Calculated properties

DD-RSH-CAM run on CsAg5Te3 (space group P4_2/mnm), on the r2SCAN+rVV10 structure (remark: without spin–orbit coupling, which may invert its bands) finished: calculated VBM–CBM gap = 0.68 eV
PBE0 run on CuAs2O4 (space group P4_2/mbc) finished: Cu spin magnetic moment ms = 0.76 μB
LAK run on CsCl-type TlBr (space group Pm-3m) finished: zone-center TO phonon frequency = 33.0 cm-1 [measured: zone-centre TO phonon 43 cm⁻¹ (infrared reflectivity oscillator fit)]
rVV10 run on body-centered cubic Rb finished: volume = 81.8 Å3/atom [measured: volume 87.10 Å³/atom (5 K, diffraction)]